Simulation summary

| formula | symmetry | system | method | remark | result | measured |
|---|---|---|---|---|---|---|
| W4Ta3 | I4mm | on the lattice of W4Mo3 | DFT (r2SCAN) | - | average DOS within approximately ±0.2 eV of the Fermi level 0.656 states/eV per atom | - |
| ordered Ta0.8Nb0.2C | C2/m | - | DFT (PBEsol) | - | unit-cell parameter a 10.43 Å; lattice parameter b 3.140 Å; c lattice constant 7.699 Å; crystal density 13.28 g/cm3; mean nearest-neighbour (NN) spacing 2.212 Å; β (conventional cell) 119.5 ° | - |
| Ge5SiN8 | I-4 | -3% biaxial strain in the (100) plane | DFT (PBEsol) | - | calculated band gap 2.35 eV | - |
| AlB7As8 | Imm2 | - | PET-OMat-S+D3(BJ) (machine-learned potential) | - | volume 19.3 Å³ per atom | - |
| TiReGe (titanium rhenium germanide) | P-62m | - | SevenNet-0 (machine-learned potential) | - | volume 15.0 Å³ per atom | - |
| ordered Mg0.6Cd0.2Hg0.2S0.2Se0.8 | Pm | - | HSE06@PBE | - | calculated band gap 1.55 eV | - |
| NbCSi | Fdd2 | external pressure of 1.5 GPa | AM05 | - | average DOS within approximately ±0.2 eV of the Fermi level 0.439 states/eV per atom | - |
| Al4Te2SeS | P3m1 | at 8 GPa | r²SCAN+D4 | - | calculated minimum direct band gap 1.845 eV | - |
| K2TaVO6 (potassium tantalum vanadium oxide) | P4mm | - | DFT (PBE) | - | E_form -2.44 eV/atom | - |
| AgIn5Se8 (silver indium selenide) | F-43m | - | DFT (PBEsol) | - | E_form -0.46 eV/atom | - |
| FeVAs2 | Pmn21 | - | DFT (PBEsol) | - | average DOS within approximately ±0.2 eV of the Fermi level 0.797 states/eV per atom; spin polarisation in the vicinity of the Fermi level 2.01 %; largest on-site spin moment 1.763 μB | - |
| Cs6OCl4 | R-3c | - | PBEsol+D3(BJ) | - | calculated band gap 1.96 eV | - |
| Sc2AsPO8 | I-4m2 | +1% uniaxial strain along [100] | DFT (r2SCAN) | doubtful | electron effective mass m* 0.89 mₑ | - |
| ordered Sn0.5Si1.5GeC | Cm | -1% [100] uniaxial strain | PET-OMat-S (machine-learned potential) | - | strain energy 1.149 meV/atom; applied uniaxial stress (σ > 0 for tension) -2.104 GPa | - |
| CoF2 | P42/mnm | -4.5% biaxial strain in the (001) plane | DFT (PBEsol) | - | lattice strain perpendicular to the (001) planes 4.496 % | - |
| La2FeAlO6 (lanthanum iron aluminum oxide) | P4/mmm | - | WC | - | average DOS within approximately ±0.2 eV of the Fermi level 0.261 states/eV per atom; spin polarisation in the vicinity of the Fermi level -57.70 % | - |
| cubic Na3PS4 | - | +1.5% [111] uniaxial strain | HSE06@PBE | - | calculated band gap 3.31 eV | unstrained Na3PS4 (P-421c): band gap = 4.05 eV (powder, UV-vis diffuse reflectance) |
| hcp Ag | - | - | revPBE+D3(BJ) | - | average DOS within approximately ±0.2 eV of the Fermi level 0.282 states/eV per atom; average vF 13.21 10⁵ m/s | - |
| NiPd | P-6m2 | - | DFT (PBEsol) | - | intraband plasma energy for polarisation parallel to the c axis 6.071 eV; mean ρ0 × λ over crystal directions 5.271 10⁻¹⁶ Ω m²; resistivity–mean free path product in the basal plane 5.639 10⁻¹⁶ Ω m²; ρ × λ parallel to the c axis 4.662 10⁻¹⁶ Ω m²; Poisson's ratio (Voigt–Reuss–Hill average) 0.360; longitudinal sound speed in the polycrystalline material 5.199 km/s | - |
| matlockite (PbFCl) | P4/nmm | - | SCAN | - | volume 20.2 Å³ per atom | volume = 20.31 Å³/atom (diffraction) |
| SnGeSi2O8 | Immm | - | hybrid DFT (HSE06) | - | calculated minimum direct band gap 4.420 eV | - |
| HfCrAs4 (hafnium chromium arsenide) | Cm | - | MS2 | - | calculated band gap 0.00 eV | - |
| Zr-Hg compound ZrHg3 | Pm-3m | - | vdW-DF-cx | - | volume 21.0 Å³ per atom | volume = 20.79 Å³/atom (diffraction) |
| ordered AlP0.25As0.75 | Amm2 | (001) in-plane biaxial strain of -0.8% | DFT (PBEsol) | - | volume 22.1 Å³ per atom | - |
| Pt-Zn-Al compound PtZnAl2 | P-3m1 | - | DFT (PBEsol) | - | E_form -0.44 eV/atom | - |
| PdNiGe2 (palladium nickel germanide) | Pmn2_1 | -0.5% [001] uniaxial strain | DFT (r2SCAN) | - | volume 14.8 Å³ per atom | - |
| B1 SrS | - | - | HSE06@PBE | - | calculated minimum direct band gap 3.996 eV | smallest direct gap = 4.83 eV (NaCl type, single crystal, 2 K, direct gap at X point) |
| Pb2CO2 | I-4m2 | - | MACE-MPA-0+D3(BJ) (machine-learned potential) | - | volume 16.8 Å³ per atom | - |
| RuCo2NiSi8 (ruthenium cobalt nickel silicide) | Cm | external pressure of 4 GPa | DFT (PBEsol) | - | volume 13.0 Å³ per atom | - |
| InPd6Au | P4/mmm | - | DFT (PBEsol) | - | volume 15.4 Å³ per atom | - |
| Au2Ni3Sn2 | C2/m | -0.75% uniaxial strain along [001] | DFT (PBE) | - | maximum distance from Ni to its first-shell neighbors 2.679 Å; mean transverse normal strain 0.339 % | - |
| ordered GaAs0.25Sb0.75 | Amm2 | - | DFT (PBE) | without LO-TO splitting | highest-frequency Γ mode without LO–TO splitting 220 1/cm | - |